Li3AlP2 (space group Cmce)
functional: r2SCANh
calculated min. direct gap: 2.35 eV
ρ: 1.87 g/cm3
E_hull (compound itself excluded from the hull): -82 meV/atom
lab value: band gap 2.75 eV (orthorhombic, approximate value); Li3AlP2 (orthorhombic CaF2 superstructure, Ibca): density 1.9 g/cm³ (pycnometry)

NaLi2N3 (space group P2/m)
functional: DFT (r2SCAN)
formation enthalpy: -0.27 eV/atom

AgAlSi2As4 (space group I-4)
functional: hybrid DFT (HSE06)
calculated bandgap energy: 1.49 eV

LiMn6Ge6 (space group P6/mmm)
functional: DFT (PBE)
largest local moment: 2.14 Bohr magnetons
saturation magnetization: 0.80 T
abs(P(E_F)): 29 %
energetic preference for ferromagnetism over the lowest-lying alternative ordering: 25 meV per magnetic atom

BaAgP (space group P-6m2)
functional: hybrid DFT (HSE06)
calculated bandgap energy: 0.70 eV

BaHg2Sb2 (space group Pnma)
functional: DFT (r2SCAN)
ρ: 8.18 g/cm3
E_hull (compound itself excluded from the hull): 16 meV/atom
atomisation energy per atom: 2.14 eV/atom
DOS(E_F): 0.054 per eV per atom

Cs2CoSiO4 (space group Cmc21)
functional: DFT (PBE)
volume: 19.3 A^3/atom
lab value: volume 18.46 Å³/atom (diffraction)

NiP2 (space group Pnnm)
functional: DFT (r2SCAN)
net magnetization: 0.00 μB/atom

Ni2InGa2 (space group P-3m1)
functional: DFT (r2SCAN)
modulus of rigidity: 54.9 GPa
modulus of elasticity in tension: 144 GPa

AgIn5Te8 (space group P-42m)
functional: r2SCAN+rVV10
formation enthalpy: -0.40 eV/atom
lab value: formation enthalpy -507 kJ/mol (at 298 K, by electromotive force measurements)

PmLuO3 (space group Cm)
functional: DFT (r2SCAN)
volume: 14.2 A^3/atom

CsPbI3 (space group P21/m)
functional: r2SCAN+rVV10
net magnetization: 0.00 μB/atom

Ca5Mn2AgBi5 (space group C2)
functional: r2SCAN+rVV10
largest local moment: 4.14 Bohr magnetons
saturation magnetization: 0.00 T
energetic preference for ferromagnetism over the lowest-lying alternative ordering: -64.6 meV per magnetic atom

Fe2CoRh (space group Fm-3m)
functional: DFT (r2SCAN)
ρ: 9.06 g/cm3
atomisation energy per atom: 5.07 eV/atom
DOS(E_F): 0.628 per eV per atom

KYGeS4 (space group P21)
functional: HSEsol
volume: 24.9 A^3/atom

BaTe2 (space group I4/mmm)
functional: DFT (PBE)
volume: 43.2 A^3/atom